Simulation summary

Ti2AlCuO6 (R3) ((0001)-plane biaxial strain: +1.2%) was studied in DFT-r2SCAN, where its lattice parameter a equals 5.074 Å, its c equals 13.35 Å, its density equals 4.724 g/cc, its ⟨d_NN⟩ equals 1.909 Å, its shortest center-to-vertex distance in the Al coordination polyhedron equals 1.900 Å and its longest Al bond length in the first coordination shell equals 1.981 Å.
ZnMnOTe (P3m1) ((0001)-plane biaxial strain: +2%) was studied in DFT-PBE, where its lattice parameter a equals 3.989 Å, its c equals 6.143 Å, its density equals 5.176 g/cc, its ⟨d_NN⟩ equals 2.203 Å, its shortest center-to-vertex distance in the Te coordination polyhedron equals 2.580 Å and its longest Te bond length in the first coordination shell equals 2.812 Å.
alpha-lead(II) oxide ((001)-plane biaxial strain: -1.5%) was studied in rev-vdW-DF2, where its lattice parameter a equals 3.972 Å, its c equals 5.159 Å, its density equals 9.106 g/cc, its ⟨d_NN⟩ equals 2.327 Å, its shortest center-to-vertex distance in the O coordination polyhedron equals 2.327 Å and its longest O bond length in the first coordination shell equals 2.327 Å. As measured, unstrained PbO (litharge (tetragonal), P4/nmm) has a density of 9.3 g/cm³. As measured, unstrained PbO (tetragonal, P4/nmm) has a = 3.976, c = 5.025 Å.
Within r2SCAN+D3(BJ), SiBr4 (P21/c) (+1.5% biaxial strain in the (100) plane) is found to have a lattice parameter a of 9.999 Å, a unit cell dimension b of 6.777 Å, a c of 10.32 Å, a density of 3.380 g/cc, a ⟨d_NN⟩ of 2.194 Å and a shortest center-to-vertex distance in the Si coordination polyhedron of 2.193 Å. Measurements on SiBr4 (P21/c) find a = 10.132, b = 6.7, c = 10.239 Å (147 K, synchrotron X-ray powder diffraction, on the paper's own axes). Measurements on unstrained SiBr4 (cubic, Pa-3) find a density of 3.292 g/cm³ (194 K).
hcp Pt (P63/mmc) was studied in DFT-PBE, where its lattice parameter a equals 2.759 Å, its c equals 4.772 Å, its density equals 20.59 g/cc and its ⟨d_NN⟩ equals 2.759 Å. When Pt (cubic, Fm-3m) is measured, the density is 21.4 g/cm³.
BiAuNa4S4 (C2/m) (-1.2% uniaxial deformation along [010]) was studied in DFT-PBEsol, where its lattice parameter a equals 13.94 Å, its unit cell dimension b equals 3.822 Å, its c equals 11.19 Å, its density equals 4.355 g/cc, its ⟨d_NN⟩ equals 2.658 Å and its shortest center-to-vertex distance in the Bi coordination polyhedron equals 2.753 Å.
Al2YLaO6 (I-42m) (+2.4% uniaxial deformation along [110]) was studied in DFT-PBEsol, where its lattice parameter a equals 5.311 Å, its c equals 7.498 Å, its density equals 5.936 g/cc, its ⟨d_NN⟩ equals 1.996 Å, its shortest center-to-vertex distance in the Y coordination polyhedron equals 2.326 Å and its longest Y bond length in the first coordination shell equals 2.655 Å.
α-quartz SiO2 (P3221) was studied in DFT-PBEsol, where its lattice parameter a equals 4.958 Å, its c equals 5.452 Å, its density equals 2.579 g/cc, its ⟨d_NN⟩ equals 1.621 Å and its smallest separation between any silicon atom and another atom equals 1.621 Å. Experiment gives it a = 4.91, c = 5.371 Å (α-quartz, polycrystal, natural mineral in ore, XRD Rietveld refinement) and a density of 2.65 g/cm³ (β-quartz (low-temperature form, trigonal), 293 K).
Within DFT-r2SCAN, ZnCdMg6O8 (P2/m) ((010)-plane biaxial strain: +0.5%) is found to have a lattice parameter a of 5.266 Å, a unit cell dimension b of 3.010 Å, a c of 10.14 Å, a density of 4.735 g/cc, a ⟨d_NN⟩ of 2.111 Å and a shortest center-to-vertex distance in the Cd coordination polyhedron of 2.276 Å.
Within PBE+U, Cr3La2Na2O10 (Immm) is found to have a lattice parameter a of 3.794 Å, a unit cell dimension b of 3.857 Å and a c of 28.07 Å.
Within DFT-PBEsol, InNiLi2 (F-43m) ((111)-plane biaxial strain: -1.2%) is found to have a lattice parameter a of 6.084 Å, a density of 5.528 g/cc, a ⟨d_NN⟩ of 2.621 Å, a shortest center-to-vertex distance in the Ni coordination polyhedron of 2.619 Å, a longest Ni bond length in the first coordination shell of 2.682 Å and an out-of-plane strain normal to (111) of 0.637 %.
Within rev-vdW-DF2, Ge2SSe (Pmn21) is found to have a lattice parameter a of 3.792 Å, a unit cell dimension b of 10.83 Å, a c of 4.337 Å, a density of 4.779 g/cc, a ⟨d_NN⟩ of 2.511 Å and a shortest center-to-vertex distance in the S coordination polyhedron of 2.439 Å.
Within DFT-r2SCAN, NbVCN (R3m) ((0001)-plane biaxial strain: -2.4%) is found to have a lattice parameter a of 2.979 Å, a c of 15.14 Å, a density of 7.274 g/cc, a ⟨d_NN⟩ of 2.087 Å, a shortest center-to-vertex distance in the V coordination polyhedron of 2.002 Å and a longest V bond length in the first coordination shell of 2.183 Å.
Within DFT-PBE, Ho3Co3Ge4 (I-43d) is found to have a lattice parameter a of 9.017 Å.
TaCrSr4O8 (Cmmm) was studied in PBE+U, where its lattice parameter a equals 5.614 Å, its unit cell dimension b equals 12.77 Å and its c equals 5.608 Å.
Within DFT-PBE, titanium dioxide (TiO2) (Pnma) ((010)-plane biaxial strain: -1%) is found to have a lattice parameter a of 5.921 Å, a unit cell dimension b of 3.788 Å, a c of 8.974 Å, a density of 2.635 g/cc, a ⟨d_NN⟩ of 1.846 Å and a shortest center-to-vertex distance in the Ti coordination polyhedron of 1.790 Å. Measurements on unstrained TiO2 (tetragonal) find a density of 4.26 g/cm³ (colourless tetragonal form).